| compound | space group | system | theory | calculated band gap [eV] | expt. |
|---|---|---|---|---|---|
| ordered Sn₀.₂₅Si₀.₂₅Ge₀.₅ | #42 | +1% biaxial strain in the (001) plane | GGA-PBEsol | 0.00 | - |
| NbWMo2S8 | P-6m2 | - | PBE+D3(BJ) | 0.00 | - |
| ilmenite-type ZnSiO₃ | #148 | +1.5% uniaxial strain along [1-100], other dimensions held | vdW-DF | 3.74 | - |
| Li₉P₂N | #166 | - | HSE06@PBE | 1.76 | - |
| ordered CdS₀.₅Se₀.₂₅Te₀.₂₅ | #8 | -1.5% uniaxial strain along [010] | HSE06@PBE | 1.12 | - |
| ilmenite CdSnO₃ | #148 | on the lattice of CaSnO3 | HSE06@PBE | 2.59 | unstrained CdSnO3 (ilmenite, R-3): band gap 3.07 eV |
| monoclinic MnSb2S4 | C2/m | - | rev-vdW-DF2 | 0.33 | MnSb2S4 (phase not stated): band gap 1.0 eV (600 to 750 K, thermal gap, electrical conductivity) |
| MgGe₂PbO₅ | #156 | - | HSE03 | 0.00 | - |
| Al₃P₂As | #156 | +0.5% uniaxial strain along [0001] | GGA-PBEsol | 1.43 | - |
| MgSnN₂ | #156 | on the lattice of MgGeN2 | PW91 | 0.34 | unstrained MgSnN2 (alloy, Fm-3m): band gap 2.3 eV |
| gray tin (Sn) | - | -1.5% biaxial strain in the (001) plane | WC | 0.00 | unstrained Sn (α, Fd-3m): band gap 0.0 eV (300 K) |
| PtPdSi₂ | #11 | +2.4% uniaxial strain along [001], other dimensions held | GGA-PBEsol | 0.00 | - |